DFT results

Compound & Space group & Case & Theory & Result & experimental value \\
\hline
C14H12O8S4 & P-1 & +1% uniaxial strain along [001], other dimensions held & HSE06+D3(BJ) & computed lowest direct band-gap energy E_dir 1.613 eV; mh* (harmonic average over directions) 2.169 m_e & - \\
Tl₄CdHgSi₂Te₈ & P-42m & - & SOGGA11-X & computed lowest direct band-gap energy E_dir 2.517 eV; median ħω of optical transitions 5.369 eV & - \\
Cs₄K₂SbP & P-6m2 & +1% uniaxial strain along [0001] & SCAN0 & computed lowest direct band-gap energy E_dir 1.554 eV & - \\
post-perovskite MgGeO₃ & Cmcm & at 2 GPa & HSE06 & computed lowest direct band-gap energy E_dir 4.946 eV & MgGeO3 (Pbca) at ambient pressure: optical gap = 5.68 eV (polycrystal, 295 K, diffuse reflectance) \\
KZnCdBO₃Cl₂ & R3 & at 0.5 GPa & HSE06 & computed lowest direct band-gap energy E_dir 5.317 eV & - \\
C₄H₆O₂S₂ & P-1 & - & r2SCAN+D3(BJ) & computed lowest direct band-gap energy E_dir 2.804 eV & - \\
Pb₂Y₂ZnW₂O₁₂ & R-3 & - & HSE06 & computed lowest direct band-gap energy E_dir 3.719 eV & - \\
SiGe & P3m1 & - & LDA & computed lowest direct band-gap energy E_dir 0.848 eV & - \\
PbZn2O3 & Immm & - & DD-RSH-CAM & computed lowest direct band-gap energy E_dir 3.250 eV & - \\
C6H2B2Cl2O4 & P-1 & at 4 GPa & HSE06+D3(BJ) & computed lowest direct band-gap energy E_dir 4.350 eV & - \\
1T-HfSe2 & P-3m1 & -1.5% uniaxial strain along [0001] & MN12-SX & computed lowest direct band-gap energy E_dir 2.295 eV; mh* (harmonic average over directions) 0.347 m_e & unstrained HfSe2 (1T, P-3m1): smallest direct gap = 2.02 eV (reflectivity) \\
SrAg₂SnS₄ & I222 & - & HSE06 & computed lowest direct band-gap energy E_dir 2.026 eV & - \\
InGeP & P3m1 & -0.75% biaxial strain in the (0001) plane & PBEsol+D3(BJ) & computed lowest direct band-gap energy E_dir 0.213 eV & - \\
Sc₂CuAlO₅ & P3m1 & on the lattice of Sc2CuGaO5 & TPSSh & computed lowest direct band-gap energy E_dir 0.821 eV & - \\
In₆S₇ & P2₁/m & -0.8% uniaxial strain along [010] & HSE06 & computed lowest direct band-gap energy E_dir 0.831 eV & unstrained In6S7 (P21/m): band gap = 0.64 eV (single crystal, electrical conductivity and Hall coefficient against temperature) \\
C₁₂H₄N₄S₃ & Pna2₁ & at 4.5 GPa & rVV10 & computed lowest direct band-gap energy E_dir 1.056 eV & - \\
CuNCO & Pm & - & GW (G0W0 from HSE06) & computed lowest direct band-gap energy E_dir 2.709 eV; median ħω of optical transitions 5.903 eV & - \\
LuTiTaO₆ & P-31c & on the lattice of LaTiTaO6 & MN15 & computed lowest direct band-gap energy E_dir 6.731 eV & - \\
C₂H₅N₇O₄ & P2₁/c & - & LDA & computed lowest direct band-gap energy E_dir 2.252 eV & - \\
CdSe & P42/mnm & +3% biaxial strain in the (100) plane & HSE06 & computed lowest direct band-gap energy E_dir 1.479 eV; mean in-plane stress (negative in compression) 1.712 GPa & unstrained CdSe (P63mc): band gap = 1.7 eV (bulk) \\
Mg₂Ta₂O₇ & C2/m & -1.5% uniaxial strain along [100] & DD-r2SCANH & computed lowest direct band-gap energy E_dir 6.958 eV; median ħω of optical transitions 12.03 eV & - \\
Cl & C2/m & - & r2SCAN-L & computed lowest direct band-gap energy E_dir 1.714 eV & - \\
Cu₄Sb₄Se₃STe₄ & Pm & -3% biaxial strain in the (001) plane, other dimensions held & r²SCAN & computed lowest direct band-gap energy E_dir 0.728 eV & - \\
CsYS2 & R-3m & - & r2SCAN0 & computed lowest direct band-gap energy E_dir 4.664 eV & - \\